DFT results

GGA-PBE gives ordered Hg$_{0.5}$Zn$_{0.5}$O (P3m1, trigonal) an average volume per atom of 15 Å³/atom.
EAM (force field) gives Co3Ag (Pmmn) an average volume per atom of 13 Å³/atom.
GFN1-xTB (tight binding) predicts that W2HfMoS4Se4 (Pm) (remark: doubtful: it relaxed to a cell whose proportions differ from the given one's by over 8%) has an average volume per atom of 19 Å³/atom.
In experiments on TiO2 (P42/mnm), the volume is 10.41 Å³/atom (diffraction). revPBE predicts that TiO2 (Pnma) has an average volume per atom of 17 Å³/atom.
In the lab, La2O3 (Ia-3) shows a volume of 18.62 Å³/atom (diffraction). SevenNet-l3i5 (machine-learned potential) predicts that hexagonal La2O3 (P-3m1) has an average volume per atom of 17 Å³/atom.
In the lab, KGa3 (I-4m2) shows a volume of 24.30 Å³/atom (diffraction). MACE-MPA-0 (machine-learned potential) gives KGa3 (Fm-3m) an average volume per atom of 23 Å³/atom.
AM05 gives Sn$_3$PbSe$_4$ (Pm$\bar{3}$m, cubic) an average volume per atom of 27 Å³/atom.
GGA-PBEsol predicts that NaScHgCd (P4mm, tetragonal) has an average volume per atom of 23 Å³/atom.
PET-MAD-S 1.6 (machine-learned potential) predicts that Ta$_2$W$_2$TiC$_5$ (I4/mmm, tetragonal) has an average volume per atom of 11 Å³/atom.
PET-MAD-S 1.6 (machine-learned potential) predicts that TiSi (Cmmm) has an average volume per atom of 15 Å³/atom.
SevenNet-l3i5 (machine-learned potential) gives Co$_3$Ga (P6$_3$/mmc, hexagonal) an average volume per atom of 11 Å³/atom.
Stillinger-Weber (force field) gives Cd$_4$STe$_2$Se (Pmm2, orthorhombic) an average volume per atom of 30 Å³/atom.
In the lab, V2O5 (Pmmn) shows a volume of 12.91 Å³/atom (diffraction). DFT-LDA gives α-vanadium(V) oxide (remark: doubtful: it relaxed to a cell whose proportions differ from the given one's by over 8%) an average volume per atom of 12 Å³/atom.
GGA-PBEsol gives MgCdZn$_2$S$_4$ (P3m1, trigonal) an average volume per atom of 21 Å³/atom.
AM05 gives SnSi$_{11}$ (Pmm2, orthorhombic) an average volume per atom of 21 Å³/atom.
r²SCAN predicts that NiCuAl$_2$ (P4/mmm, tetragonal) has an average volume per atom of 12 Å³/atom.